Calculated properties

compound & space group & expt. & method & result \\
\hline
cubic perovskite BaSnO$_{3}$ & - & bulk modulus 146 GPa (cubic, ceramic) & r2SCAN meta-GGA & dω_max/dP 9.3 cm-1/GPa; Grüneisen parameter of the highest-frequency mode 2.40; γ$_{min}$ for phonon modes with ω ≥ 50 cm-1 1.0; K$_{0}$ 158 GPa \\
LaRhGe2 & Cmcm & - & r2SCAN meta-GGA & dω_max/dP 3.8 cm-1/GPa; Grüneisen parameter of the highest-frequency mode 1.58; γ$_{min}$ for phonon modes with ω ≥ 50 cm-1 0.1; K$_{0}$ 106 GPa \\
ordered CuAlTe$_{0.5}$S$_{1.5}$ & C2, no. 5 & - & r2SCAN meta-GGA & dω_max/dP 8.3 cm-1/GPa; Grüneisen parameter of the highest-frequency mode 1.50; γ$_{min}$ for phonon modes with ω ≥ 50 cm-1 -0.4; K$_{0}$ 77 GPa \\
Ga2SnO4 & Ama2 & - & r2SCAN meta-GGA & dω_max/dP 2.3 cm-1/GPa; Grüneisen parameter of the highest-frequency mode 0.17; γ$_{min}$ for phonon modes with ω ≥ 50 cm-1 -2.3; K$_{0}$ 60 GPa \\
Cu$_{2}$MgIn$_{2}$S$_{5}$ & Cm, no. 8 & - & r2SCAN meta-GGA & dω_max/dP 8.2 cm-1/GPa; Grüneisen parameter of the highest-frequency mode 1.49; γ$_{min}$ for phonon modes with ω ≥ 50 cm-1 -1.6; K$_{0}$ 70 GPa \\
Bi2TeO6 & P21/c & - & r2SCAN meta-GGA & dω_max/dP -0.8 cm-1/GPa; Grüneisen parameter of the highest-frequency mode -0.03; γ$_{min}$ for phonon modes with ω ≥ 50 cm-1 -0.7; K$_{0}$ 28 GPa \\
TbZrSb & I4/mmm & - & r2SCAN+rVV10 & dω_max/dP 2.6 cm-1/GPa; Grüneisen parameter of the highest-frequency mode 1.04; γ$_{min}$ for phonon modes with ω ≥ 50 cm-1 0.7; K$_{0}$ 86 GPa \\
Bi$_{3}$O$_{2}$S$_{3}$ & I4/mmm, no. 139 & - & r2SCAN+rVV10 & dω_max/dP 6.3 cm-1/GPa; Grüneisen parameter of the highest-frequency mode 0.85; γ$_{min}$ for phonon modes with ω ≥ 50 cm-1 0.5; K$_{0}$ 72 GPa \\
Mn$_{2}$SiSe$_{4}$ olivine & - & - & r2SCAN meta-GGA & dω_max/dP 5.0 cm-1/GPa; Grüneisen parameter of the highest-frequency mode 0.58; γ$_{min}$ for phonon modes with ω ≥ 50 cm-1 0.1; K$_{0}$ 51 GPa \\
BiTiRuO$_{6}$ & P312, no. 149 & - & r2SCAN meta-GGA & dω_max/dP 3.0 cm-1/GPa; Grüneisen parameter of the highest-frequency mode 0.66; γ$_{min}$ for phonon modes with ω ≥ 50 cm-1 -0.39; K$_{0}$ 143 GPa \\
HfSi$_{2}$O$_{6}$ & C2/c, no. 15 & - & r2SCAN meta-GGA & dω_max/dP 6.4 cm-1/GPa; Grüneisen parameter of the highest-frequency mode 0.60; γ$_{min}$ for phonon modes with ω ≥ 50 cm-1 -2.6; K$_{0}$ 105 GPa \\
B20 PtAl & P2$_{1}$3, no. 198 & - & r2SCAN meta-GGA & dω_max/dP 3.5 cm-1/GPa; Grüneisen parameter of the highest-frequency mode 2.08; γ$_{min}$ for phonon modes with ω ≥ 50 cm-1 1.6; K$_{0}$ 203 GPa \\
Li$_{2}$MnF$_{6}$ & P$\bar{3}$m1, no. 164 & - & r2SCAN+U & dω_max/dP 4.6 cm-1/GPa; Grüneisen parameter of the highest-frequency mode 0.36; γ$_{min}$ for phonon modes with ω ≥ 50 cm-1 0.13; K$_{0}$ 55 GPa \\
NiAs-type NiBi & - & - & r2SCAN meta-GGA & dω_max/dP 5.1 cm-1/GPa; Grüneisen parameter of the highest-frequency mode 2.49; γ$_{min}$ for phonon modes with ω ≥ 50 cm-1 2.0; K$_{0}$ 101 GPa \\
L12 MnZn3 & Pm-3m & - & r2SCAN meta-GGA & dω_max/dP 4.9 cm-1/GPa; Grüneisen parameter of the highest-frequency mode 1.98; γ$_{min}$ for phonon modes with ω ≥ 50 cm-1 1.98; K$_{0}$ 95 GPa \\
La$_{3}$ZrSb$_{5}$ & P6$_{3}$/mcm, no. 193 & - & r2SCAN+rVV10 & dω_max/dP 4.6 cm-1/GPa; Grüneisen parameter of the highest-frequency mode 1.37; γ$_{min}$ for phonon modes with ω ≥ 50 cm-1 0.5; K$_{0}$ 66 GPa \\
MgRh6As4 & P-6m2 & - & r2SCAN meta-GGA & dω_max/dP 3.0 cm-1/GPa; Grüneisen parameter of the highest-frequency mode 2.03; γ$_{min}$ for phonon modes with ω ≥ 50 cm-1 1.6; K$_{0}$ 190 GPa \\
V$_{2}$WO$_{6}$ & P4$_{2}$/mnm, no. 136 & - & r2SCAN+U & dω_max/dP 3.7 cm-1/GPa; Grüneisen parameter of the highest-frequency mode 1.00; γ$_{min}$ for phonon modes with ω ≥ 50 cm-1 -4.7; K$_{0}$ 227 GPa \\
trigonal Cr$_{2}$S$_{3}$ & - & - & r2SCAN meta-GGA & dω_max/dP 5.6 cm-1/GPa; Grüneisen parameter of the highest-frequency mode 1.07; γ$_{min}$ for phonon modes with ω ≥ 50 cm-1 0.0; K$_{0}$ 74 GPa \\
C14 Laves phase LuRe$_{2}$ & - & - & r2SCAN meta-GGA & dω_max/dP 2.6 cm-1/GPa; Grüneisen parameter of the highest-frequency mode 2.57; γ$_{min}$ for phonon modes with ω ≥ 50 cm-1 0.1; K$_{0}$ 228 GPa \\
Ca5VO6 & C2/m & - & r2SCAN+U & dω_max/dP 4.4 cm-1/GPa; Grüneisen parameter of the highest-frequency mode 1.10; γ$_{min}$ for phonon modes with ω ≥ 50 cm-1 0.69; K$_{0}$ 125 GPa \\
SnNb3S6 & P63/mcm & - & r2SCAN meta-GGA & dω_max/dP 4.1 cm-1/GPa; Grüneisen parameter of the highest-frequency mode 0.63; γ$_{min}$ for phonon modes with ω ≥ 50 cm-1 0.2; K$_{0}$ 61 GPa \\
GeSiTe$_{3}$ & P$\bar{3}$1m, no. 162 & - & r2SCAN+rVV10 & dω_max/dP 7.1 cm-1/GPa; Grüneisen parameter of the highest-frequency mode 0.39; γ$_{min}$ for phonon modes with ω ≥ 50 cm-1 -0.1; K$_{0}$ 26 GPa \\
1T-RhTe$_{2}$ & - & - & r2SCAN+rVV10 & dω_max/dP 4.6 cm-1/GPa; Grüneisen parameter of the highest-frequency mode 1.27; γ$_{min}$ for phonon modes with ω ≥ 50 cm-1 0.7; K$_{0}$ 54 GPa \\
LaAu$_{2}$Si$_{2}$ & I4/mmm, no. 139 & - & r2SCAN meta-GGA & dω_max/dP 6.8 cm-1/GPa; Grüneisen parameter of the highest-frequency mode 1.91; γ$_{min}$ for phonon modes with ω ≥ 50 cm-1 1.82; K$_{0}$ 117 GPa \\
CuMoO$_{4}$-III & P$\bar{1}$, no. 2 & bulk modulus 67 GPa (α, second-order Birch-Murnaghan fit, B' fixed at 4, high-pressure powder XRD) & r2SCAN meta-GGA & dω_max/dP 1.4 cm-1/GPa; Grüneisen parameter of the highest-frequency mode 0.12; K$_{0}$ 76 GPa \\
TaRuP & Pnma, no. 62 & - & r2SCAN meta-GGA & dω_max/dP 2.6 cm-1/GPa; Grüneisen parameter of the highest-frequency mode 1.72; γ$_{min}$ for phonon modes with ω ≥ 50 cm-1 1.72; K$_{0}$ 284 GPa \\
CaB$_{6}$ & Pm$\bar{3}$m, no. 221 & bulk modulus 170 GPa (powder, synchrotron XRD in a diamond anvil cell at room temperature) & r2SCAN meta-GGA & dω_max/dP 10.8 cm-1/GPa; Grüneisen parameter of the highest-frequency mode 1.31; γ$_{min}$ for phonon modes with ω ≥ 50 cm-1 0.04; K$_{0}$ 155 GPa \\
Pt$_{2}$Ge$_{3}$ & Pnma, no. 62 & - & r2SCAN meta-GGA & dω_max/dP 3.6 cm-1/GPa; Grüneisen parameter of the highest-frequency mode 1.83; γ$_{min}$ for phonon modes with ω ≥ 50 cm-1 1.1; K$_{0}$ 130 GPa \\
MgHg3Te4 & I-42m & - & r2SCAN+rVV10 & dω_max/dP 10.9 cm-1/GPa; Grüneisen parameter of the highest-frequency mode 1.81; γ$_{min}$ for phonon modes with ω ≥ 50 cm-1 1.5; K$_{0}$ 42 GPa \\
Zr$_{3}$Zn$_{3}$N & Fd$\bar{3}$m, no. 227 & - & r2SCAN meta-GGA & dω_max/dP 5.5 cm-1/GPa; Grüneisen parameter of the highest-frequency mode 1.43; γ$_{min}$ for phonon modes with ω ≥ 50 cm-1 1.0; K$_{0}$ 139 GPa \\
Y$_{2}$Se$_{2}$S & Cmcm, no. 63 & - & r2SCAN meta-GGA & dω_max/dP 6.5 cm-1/GPa; Grüneisen parameter of the highest-frequency mode 1.50; γ$_{min}$ for phonon modes with ω ≥ 50 cm-1 0.9; K$_{0}$ 74 GPa \\